Simulation summary

Compound; Space group; Case; Theory; Remark; Conduction band minimum below the vacuum level [eV]; observed
zinc-blende ZnS (110) surface; F-43m; thickness t = 7.6 Å; PBE+D3(BJ); -; 3.52; electron affinity 3.8 eV ((110) face, photoemission ionisation energy minus band gap)
HfSSe; -; sheet; HSE06; doubtful; 4.74; -
ZnSiN2 (11-20) surface; P3m1; thickness t = 9.1 Å; HSE06@PBE; -; 3.62; -
arsenopyrite (FeAsS); -; (100) surface plane, thickness t = 15.6 Å; LDA; doubtful; 5.00; -
BiInSe3; C2/m; sheet, 2 layers; HSE06@PBE; -; 5.01; -
SnPb3O4; -; sheet; r2SCAN+rVV10; doubtful; 2.48; -
AgAuCd2Sb2; R3m; (11-20) surface, 4.7 Å film; PBE; -; 3.60; -
cubic K2PtBr6 (111) surface; Fm-3m; thickness t = 12.2 Å; HSE06@PBE; -; 4.71; -
monoclinic HfO2 (001) surface; P21/c; thickness t = 10.5 Å; r²SCAN; doubtful: a label or description may not fit the structure that was computed; 2.78; HfO2 (phase not stated): electron affinity 2.5 eV
CaMoO4; -; (001) film, ca. 8 Å thick, outermost oxygen exchanged for selenium; LDA; -; 5.01; -
BiGaCS; R3m; sheet, 2 layers; HSE06@PBE; doubtful; 5.54; -
BaAl2Si2 (010) surface; Pnma; thickness t = 8.5 Å; revPBE; -; 2.79; -
SnO; Pmn21; sheet, 4 monolayers; PBE+D3(BJ); -; 3.38; SnO (P4/nmm): electron affinity 3.8 eV (printed film about 4 nm thick, UPS)
1T-HfS2; P-3m1; sheet, 1 layer; MS2; -; 5.16; -
chalcopyrite CuInSe2 (110) surface; -; thickness t = 4.2 Å; PBE+D3(BJ); -; 3.85; CuInSe2 (I-42d): electron affinity 4.6 eV
BeZn2S3 (11-20) surface; P3m1; thickness t = 7.3 Å; PBEsol; -; 3.22; -